First-principles data

(VO)2F4·3H2O (C2/c) / r2SCAN+U+rVV10 / avg. Bader vol. (V): 7.3 Å^3 / avg. Bader vol. (O): 16.2 Å^3 / avg. Bader vol. (H): 1.6 Å^3 / avg. Bader vol. (F): 12.9 Å^3
FeB (Cmcm) / DFT (r2SCAN) / log-log slope of magnetic moment versus volume: 1.17 / bulk modulus B: 258 GPa; vs experimental value: FeB (Pnma): bulk modulus = 248 GPa (powder, X-ray diffraction in a diamond anvil cell to 24 GPa)
RbMgFeF6 (Imma) / r2SCAN+U shifted to the HSE06 gap / optical absorption edge at 1 μm⁻¹ (direct transitions only): 5.32 eV / calculated absorption threshold measured from the band-gap energy: 0.16 eV / optical absorption edge at 10 μm⁻¹ (direct transitions only): 5.80 eV / 589 nm absorption coefficient due to k-conserving transitions: 0.00 per μm / maximum theoretical PV efficiency for a 0.5-micrometer-thick absorber (direct absorption only): 0.0 %
V4Ga2N (I41/amd) / DFT (r2SCAN) / absolute value of the nuclear quadrupole coupling constant of nitrogen: 0.208 MHz / max. NQR freq. (N): 0.182 MHz
ScZrPt2Zn2 (P-3m1) / DFT (r2SCAN) / interband part of Im ε(ω) at a photon energy of 0.5 eV: 88 / interband part of Im ε(ω) at a photon energy of 0.75 eV: 60 / interband part of Im ε(ω) at a photon energy of 1 eV: 36 / interband part of Im ε(ω) at a photon energy of 1.25 eV: 22 / interband part of Im ε(ω) at a photon energy of 1.5 eV: 16 / interband part of Im ε(ω) at a photon energy of 2 eV: 13
BiMgCo3O8 (R-3m) / r2SCAN+U / elastic shear modulus: 88.1 GPa / elastic modulus: 216 GPa / Poisson's ratio σ: 0.22 / mass per unit volume: 6.13 g cm⁻³ / bulk modulus B: 129 GPa / universal elastic anisotropy index: 0.20
BaBiO2I (Cmcm) / DFT (r2SCAN) / electron DOS effective mass: 1.0 m₀ / effective DOS Nc (T = 300 K): 2.6e+19 per cm³ / splitting between the lowest and second-lowest conduction bands: 0.29 eV / mh*: 2.7 m₀ / valence-band density-of-states effective mass: 4.7 m₀ / hole effective density of states (Nv) at 300 K: 2.6e+20 per cm³
Ta6NbMo5 (Cmmm) / DFT (r2SCAN) / average net Bader charge per Ta atom: 0.46 e / average net Bader charge per Nb atom: 0.21 e / average net Bader charge per Mo atom: -0.59 e
Mn2P3O10 (P2_1/m) / hybrid DFT (HSE06) / calculated bandgap: 0.51 eV
Co5Si (P4/mmm) / DFT (r2SCAN) / spectral reflectance R(λ) at 450 nm: 53 % / spectral reflectance R(λ) at 550 nm: 58 % / spectral reflectance R(λ) at 633 nm: 59 % / spectral reflectance R(λ) at 650 nm: 59 %
Pr3Ni6Si2 (Im-3m) / DFT (r2SCAN) / color coordinate L*: 82 / a* value: 7 / CIELAB b* (+ yellow, − blue): 10 / C* (CIELAB color): 12
La4GeS3 (I4/mmm) / hybrid DFT (HSE06) / calculated bandgap: 0.00 eV